At the DFT-PBEsol level, yttrium scandium indium nitride (YSc2InN4) in I-4m2 shows a bulk modulus of 188 GPa.
At the revPBE+D3(BJ) level, intermetallic LiIn in Pm-3m shows a bulk modulus of 39 GPa. In experiments on it, the bulk modulus is 46 GPa (β-brass type, high-pressure phase, zero-pressure value from compression data).
At the DFT (r2SCAN) level, Ba2SiN2Cl2 in C2/m (at 2 GPa) shows a bulk modulus of 43 GPa.
According to PET-OMat-S+D3(BJ) (machine-learned potential), Cd2HgSeTe2 in P3m1 has a bulk modulus of 42 GPa.
At the DFT-PBEsol level, cubic SrTiO3 in Pm-3m (on the lattice of CaTiO3) shows a bulk modulus of 220 GPa. In the lab, unstrained SrTiO3 (perovskite, cubic, Pm-3m) shows a bulk modulus of 174.1 GPa (298 K, adiabatic, from single-crystal elastic constants, ultrasonic pulse).
According to SevenNet-0 (machine-learned potential), Ga5AlPSb5 in Cm has a bulk modulus of 45 GPa.
At the DFT-PBEsol level, Zn2SnGeN4 in Pc shows a bulk modulus of 161 GPa.
According to DFT-PBEsol, B2 YZn in Pm-3m has a bulk modulus of 66 GPa. Experiment gives it a bulk modulus of 64.2 GPa (single crystal, from single-crystal elastic constants).
According to DFT-PBEsol, fcc Sc has a bulk modulus of 54 GPa. Experiment gives Sc (α, close-packed hexagonal, P63/mmc) a bulk modulus of 56.6 GPa (300 K).
At the SevenNet-0 (machine-learned potential) level, PbCd2SeTe2 in Imm2 shows a bulk modulus of 33 GPa.
According to GFN1-xTB (tight binding), CuAu-ordered Ga2PAs (on the lattice of Al2PAs) has a bulk modulus of 92 GPa.
At the MACE-MPA-0 (machine-learned potential) level, tantalum niobium carbide (TaNbC2) in Cm shows a bulk modulus of 313 GPa.
According to DFT-PBE, rutile NbO2 has a bulk modulus of 235 GPa. Measurements on NbO2 (I41/a) find a bulk modulus of 235 GPa.
According to MACE-MPA-0 (machine-learned potential), KPO3 in R3m (at 2 GPa) has a bulk modulus of 19 GPa.
At the PET-OMat-S (machine-learned potential) level, In2AlN3 in I-4m2 shows a bulk modulus of 139 GPa.
According to PBE+D3(BJ), Al2AsBi in P-4m2 has a bulk modulus of 56 GPa.
According to SevenNet-0+D3(BJ) (machine-learned potential), Sc2H3Br3 in R32 has a bulk modulus of 74 GPa.
According to BLYP, Li3VS4 in P-43m has a bulk modulus of 11 GPa.
At the DFT-PBE level, aluminum yttrium oxide (AlYO3) in P3m1 shows a bulk modulus of 80 GPa. Measurements on AlYO3 (GdFeO3-type perovskite, Pnma) find a bulk modulus of 192 GPa (isothermal, from high-pressure compression).
At the DFT (LDA) level, niobium carbide (NbC) in Fm-3m (on the lattice of HfC) (remark: doubtful) shows a bulk modulus of 214 GPa. When unstrained NbC (Fm-3m) is measured, the bulk modulus is 296 GPa.
According to DFT (LDA), Ga4PN3 in P-43m has a bulk modulus of 157 GPa.
According to MACE-MPA-0+D3(BJ) (machine-learned potential), zinc tungsten oxide (ZnWO4) in F-43m (on the lattice of ZnTeO4) has a bulk modulus of 53 GPa. In experiments on unstrained ZnWO4 (wolframite, P2/c), the bulk modulus is 145 GPa.
According to PET-OMat-S (machine-learned potential), SnSi4C5 in R3m has a bulk modulus of 179 GPa.
According to PET-OMat-S (machine-learned potential), TiCr3O6 in R3 has a bulk modulus of 151 GPa.